DFT-PBEsol predicts that Ag2Sn in R-3m has a volume of 19 Å³/atom.

DFT-PBEsol gives hexagonal ZrHfInC in P-6m2 (in the unit cell of ZrTiInC) a density of states within about 0.2 eV of the Fermi level of 0.268 states/eV per atom.

MACE-MPA-0+D3(BJ) (machine-learned potential) gives hexagonal ordered Mg₀.₅Zn₀.₅Se in P6₃mc (at a pressure of 4 GPa) a volume of 23 Å³/atom.

DFT-HSE06 gives SnPbSi2Ge4 in I-4 (-2% biaxial strain in the (001) plane) a calculated band gap of 0.5 eV.

DFT-PBE gives orthorhombic TiPtSi in Pnma (+1.6% (001) biaxial strain) a lowest optical phonon at the zone centre (negative if imaginary) of 69.03 cm⁻¹.

PW91 predicts that monoclinic ordered TiSi₀.₇₅Ge₀.₂₅ in P2/m (+2.4% (001) biaxial strain) has a density of states within about 0.2 eV of the Fermi level of 0.527 states/eV per atom.

DFT-PBEsol predicts that hexagonal CsTiBr₃ in P6₃/mmc has a density of states within about 0.2 eV of the Fermi level of 0.546 states/eV per atom, a spin polarisation near the Fermi level of 86.55 % and a largest spin moment on one atom of 0.772 μB.

DFT-PBEsol predicts that tetragonal CaMnBi₂ in P4/nmm (-3% (110) biaxial strain, out-of-plane dimension fixed) has a mean distance to the nearest neighbour of 2.935 Å, a shortest distance from Mn to its first shell of neighbours of 2.748 Å and a longest distance from Mn to its first shell of neighbours of 2.748 Å.

rev-vdW-DF2 gives trigonal VSnHfSe₆ in P3m1 a calculated band gap of 0.0 eV.

DFT-PBEsol predicts that marcasite-type OsSb₂ has a volume of 21 Å³/atom. When it is measured, the volume is 20.95 Å³/atom (diffraction).

RPBE predicts that an ultrathin sheet of VS₂ (in the unit cell of TaS₂) has a net moment of 0.3 μB/atom.

BLYP+U gives monoclinic MnBiS₂Cl in C2/m (+1% (001) biaxial strain) a net moment of 1.0 μB/atom.

optB86b-vdW predicts that orthorhombic YMn₂GeC in Cmcm (ferromagnetic (100) planes stacked antiferromagnetically) has a density of states within about 0.4 eV of the Fermi level of 0.822 states/eV per atom and a largest spin moment on one atom of 1.344 μB.

MACE-MPA-0 (machine-learned potential) predicts that cubic PdSe in Fm-3m has a volume of 19 Å³/atom. As measured, PdSe (P42/mbc) has a volume of 19.50 Å³/atom (153 K, diffraction).

DFT-PBEsol gives trigonal ordered ZnSe₀.₅Te₀.₅ in P3m1 (-1.5% (11-20) biaxial strain) an energy relative to the unstrained cell of 4.075 meV/atom and a mean in-plane stress, positive in tension of -1.558 GPa.

DFT-r2SCAN gives trigonal LiAuB₂C₂ in P-3m1 an energy of formation of 0.0 eV/atom.